DFT results

formula & symmetry & theory & result & measured \\
\hline
Y$_4$Si$_2$O$_7$S$_3$ & I4$_1$/amd, no. 141 & r²SCAN & cell volume per atom 15 Å^3/atom & volume = 14.46 Å³/atom (100 K, diffraction) \\
InZnPdHf & F-43m, no. 216 & r²SCAN & shear elastic modulus 34.7 GPa; tensile modulus 95.9 GPa; negative ratio of transverse to axial strain 0.38; density ρ 11 g/cc; bulk modulus under hydrostatic loading 134 GPa; elastic anisotropy (universal index) 4.3 & - \\